Simulation summary

compound, space group, system, method, mean atomic volume [Å3/atom], lab value
LuHCl, R-3m, -, BEEF-vdW, 18.1, -
Cd5SSe4, R3m, -, PBEsol+D3(BJ), 26.7, -
tetragonal Ag₂HgS₄Sn, I4̄2m, -, MS0, 24.8, -
Ga4Al3As7, R3m, -, PET-OMAD-S (machine-learned potential), 22.8, -
B20 NiSi, P213, +1.2% uniaxial strain along [111], DFT (LDA), 10.9, unstrained NiSi (Pnma): volume = 12.09 Å³/atom (diffraction)
trigonal Cl₆CsSnY, P312, (0001) in-plane biaxial strain of -2.25%, DFT-r2SCAN, 37.6, -
monoclinic LiNaSSeZn, Cm, -, DFT-r2SCAN, 19.5, -
orthorhombic Au₂CsRbSe₂, Amm2, -, DFT-PBEsol, 33.7, -